Task: estimate the DFT-PBEsol result for monoclinic ordered Hf0.5Ti0.5O2 (No. 11) (uniaxial strain ε = +1.2% along [010]).
Answer: strain energy per atom 0.795 meV atom⁻¹ and uniaxial stress σ (positive in tension) 2.268 GPa

Q: What does DFT-PBEsol give for tetragonal Co5Fe4Ni (No. 123) (uniaxial strain ε = +1.5% along [100])?
A: The magnetic moment is 1.96 μ_B/atom.

Task: estimate the DFT (LDA) result for hexagonal O6TiY3 (No. 189) ((0001) plane strained biaxially by +1.5%).
Answer: DOS within ~0.2 eV of EF 0.456 states/eV per atom, spin polarization near EF 63.73 % and highest spin magnetic moment among all atomic sites 0.633 Bohr magnetons

Task: estimate the PBE+D3(BJ) result for InTe (C2/m).
Answer: volume per atom 30.5 Å³/atom
Experimentally, InTe (Fm-3m) has a volume of 29.22 Å³/atom (diffraction).

Task: estimate the DFT-r2SCAN result for hexagonal CaIn2 (No. 194).
Answer: volume per atom 27.1 Å³/atom

Task: estimate the DFT-PBEsol result for monoclinic MoTa6 (No. 12) (uniaxial strain ε = +1% along [010]).
Answer: longest Mo–X distance (X = first-shell neighbor) 2.785 angstrom and mean lateral strain ε_lat -0.356 %

Q: What does DFT-PBEsol give for tetragonal Ag3Fe3Sb2 (No. 99)?
A: The ΔEf is 0.15 eV/atom.

Task: estimate the PET-OMat-S (machine-learned potential) result for cubic SbSnV6 (No. 200) ((110) plane strained biaxially by -1%).
Answer: volume per atom 15.0 Å³/atom

Q: What does DFT-r2SCAN give for monoclinic Co2O5Sr2 (No. 9)?
A: The highest spin magnetic moment among all atomic sites is 2.850 Bohr magnetons.
In experiments on SrCoO2.5 (Ima2), the ordered moment is 3.12 μB (for Co, give or take 0.13, the larger of two, on the octahedral site, at 10 K, by neutron diffraction, on a powder).

Task: estimate the PET-OMAD-S (machine-learned potential) result for PbSi4C5 (P3m1).
Answer: elastic stiffness coefficient c44 100.0 GPa

Q: What does DFT-PBE give for monoclinic CuO6V2 (No. 12)?
A: The highest spin magnetic moment among all atomic sites is 0.592 Bohr magnetons.
In the lab, CuO6V2 (P-1) shows an ordered moment of 0.72 μB (for Cu, assuming one of two possible magnetic structures, extrapolated to 0 K, by neutron diffraction, on a powder).

Q: What does DFT-PBE give for NbZr2GeO8 (P-4m2) (remark: doubtful)?
A: The DOS within ~0.4 eV of EF is 0.214 states/eV per atom.

Q: What does DFT-PBE give for orthorhombic Al3RhRu2 (No. 47)?
A: The volume per atom is 13.5 Å³/atom.

Task: estimate the DFT-PBE result for tetragonal N11Si6Y3 (No. 100) (uniaxial strain ε = +1% along [001]).
Answer: directional harmonic mean hole mass ⟨1/mh*⟩⁻¹ 1.568 mₑ, strain energy per atom 1.037 meV atom⁻¹ and uniaxial stress σ (positive in tension) 2.878 GPa

Task: estimate the DFT-PBE result for tetragonal HfN2Ta (No. 123).
Answer: ΔEf -1.30 eV/atom

Q: What does DFT-PBE give for monoclinic Al2As6Ga3In (No. 8)?
A: The ΔEf is -0.36 eV/atom.

Q: What does PET-MAD-S 1.6 (machine-learned potential) give for rhombohedral AuPd (No. 166) (biaxially strained by +3.6% in the (10-10) plane, cell otherwise fixed)?
A: The strain energy per atom is 36.73 meV atom⁻¹ and the mean in-plane stress σ∥ (positive = tensile) is 9.199 GPa.

Task: estimate the PET-OMat-S (machine-learned potential) result for trigonal AlInPSb (No. 156).
Answer: bulk modulus 48 GPa

Task: estimate the PET-OMAD-S (machine-learned potential) result for tetragonal Pb2S3Sn (No. 139) (uniaxial strain ε = +0.75% along [001]).
Answer: strain energy per atom 0.565 meV atom⁻¹ and uniaxial stress σ (positive in tension) 0.960 GPa

Q: What does PW91 give for tetragonal B2NP (No. 115) (remark: without LO-TO splitting)?
A: The top zone-centre optical mode is 911 1/cm.

Task: estimate the DFT-PBE result for rhombohedral PbRu4Si3 (No. 146).
Answer: ΔEf -0.17 eV/atom

Q: What does DFT-PBE give for AgCuAu2Sn2 (Cmcm) (-1.2% biaxial strain in the (001) plane)?
A: The volume per atom is 19.7 Å³/atom.

Q: What does DFT (LDA) give for trigonal HfSSe (No. 156) (P3m1-ordered, unlike-pair fraction 25%) (remark: doubtful: it includes the strain energy of another functional's geometry)?
A: The ΔEf is -1.52 eV/atom.

Task: estimate the DFT-PBEsol result for hexagonal Ga3NO3 (No. 176) ((10-10) plane strained biaxially by +1.2%).
Answer: volume per atom 13.2 Å³/atom